Simulation summary

- Ta (space group Im-3m, #229): revPBE K_0 198 GPa; vs measured: bulk modulus 196 GPa (bcc, single crystal, 300 K, adiabatic)
- TiSiC2 (space group P3m1, #156): HSE06 hybrid DFT theoretical band gap E_g 1.89 eV
- cubic CdF2, at 4.5 GPa: GW (G0W0 from PBE) theoretical band gap E_g 5.76 eV; vs measured: CdF2 (cubic fluorite, Fm-3m) at ambient pressure: band gap 8.0 eV
- 24R-SiC (space group R3m), +2% biaxial strain in the (0001) plane: vdW-DF effective mass of electrons 0.45 mₑ; vs measured: unstrained SiC (phase not stated): electron mass 0.6 m_e
- SrPbTi2O6 (space group P4/mmm, #123): DFT (PBEsol) (remark: doubtful: it includes the strain energy of another functional's geometry) formation energy from the elements -2.83 eV/atom
- Cd2Zn8S8TeSe (space group Pm, #6), -0.75% uniaxial strain along [100]: DFT (PBEsol) a 6.724 Å, unit cell dimension b 3.936 Å, c-axis lattice parameter 16.30 Å, crystal density 4.705 g/cm^3, mean distance to the closest neighbouring atom 2.355 Å, min. S–1NN distance 2.296 Å
- SiPb (space group P63/mmc): r2SCAN meta-GGA elastic stiffness constant C33 93.57 GPa, elastic stiffness constant C44 27.97 GPa, Poisson's ratio (Voigt–Reuss–Hill average) 0.337, longitudinal sound velocity v_l (polycrystalline) 3.217 km/s, aggregate shear-wave velocity V_S 1.595 km/s, θ_D from the mean sound velocity 182.1 K
- CsCl-type LaZn (space group Pm-3m), -3% biaxial strain in the (111) plane: DFT (PBEsol) density of states within about 0.2 eV of the Fermi energy 0.986 states/eV per atom, average v_F 4.545 10⁵ m/s, strain energy E_s 18.18 meV atom⁻¹, mean in-plane normal stress in the tension-positive convention -3.826 GPa
- rock-salt CsI: DFT (PBEsol) crystal density 3.861 g/cm^3, mean distance to the closest neighbouring atom 3.823 Å, a 7.646 Å, average I-site bond length (6 nearest neighbors) 3.823 Å; vs measured: a = 7.66 Å (β, rock-salt); CsI (Pm-3m): density 4.53 g/cm³
- SnAl2SiO6 (space group R3, #146): MACE-MPA-0 (machine-learned potential) softest optical mode frequency at q = 0 (negative if unstable) 121.9 1/cm
- ordered Mg0.75Zn0.25Se (space group P-43m, #215): r2SCAN meta-GGA softest optical mode frequency at q = 0 (negative if unstable) 79.07 1/cm, average ε_∞ 4.699, directionally averaged long-wavelength refractive index 2.168, linear birefringence (e-ray index minus o-ray index) 0.000
- V4CN3 (space group Cmmm, #65): SevenNet-0 (machine-learned potential) (remark: doubtful: it relaxed to a cell whose proportions differ from the given one's by over 8%) formation energy from the elements -0.89 eV/atom
- Al4P2AsSb (space group Pmm2, #25), -1% biaxial strain in the (010) plane: GFN1-xTB (tight binding) (remark: without LO-TO splitting) highest phonon wavenumber at q = 0 (without LO–TO splitting) 415 1/cm
- InAlO3 (space group R3c, #161): DFT (PBEsol) orientationally averaged effective hole mass (harmonic average) 2.700 mₑ, G_VRH 101.8 GPa, VRH-averaged elastic modulus E 257.2 GPa, elastic stiffness constant C11 375.9 GPa, elastic stiffness constant C12 155.3 GPa
- Hf3MoC4 (space group R-3m), +1.5% biaxial strain in the (0001) plane: DFT (PBEsol) theoretical band gap E_g 0.00 eV
- SmSbTe (space group P4/nmm, #129), +0.75% shear strain between [110] and [001]: WC magnetic moment per atom 1.78 μB/atom
- ScGaAlN3 (space group Cmmm): SevenNet-l3i5 (machine-learned potential) G_VRH 124.5 GPa, VRH-averaged elastic modulus E 313.0 GPa, frequency of the highest optical mode at Γ in the computed cell 709.3 1/cm, ΔE relative to the I4mm configuration 9.907 meV atom⁻¹
- Li4Au2AlPb (space group R3m, #160): DFT (PBE) density of states within about 0.2 eV of the Fermi energy 0.290 states/eV per atom
- TiTaGeSi3 (space group C2), at 3 GPa: DFT (PBEsol) density of states within about 0.2 eV of the Fermi energy 0.253 states/eV per atom
- CdSiAs2 (space group R3m, #160), -1.2% biaxial strain in the (0001) plane: DFT (PBE) density of states within about 0.2 eV of the Fermi energy 0.304 states/eV per atom
- V2CrO6 (space group I-42m): DFT (PBE) magnetic moment per atom 0.44 μB/atom
- rock-salt NbC (space group Fm-3m): SCAN volume 11.2 A^3/atom; vs measured: volume 11.16 Å³/atom (diffraction)
- ZrTa4W3C8 (space group R3m, #160), -2.4% biaxial strain in the (0001) plane, other dimensions held: DFT (PBEsol) (remark: doubtful) strain energy E_s 32.16 meV atom⁻¹
- Ga3Al3P2As4 (space group P3m1, #156), +3.38% shear strain between [1-100] and [0001]: DFT (PBE) (remark: doubtful) effective mass of electrons 0.11 mₑ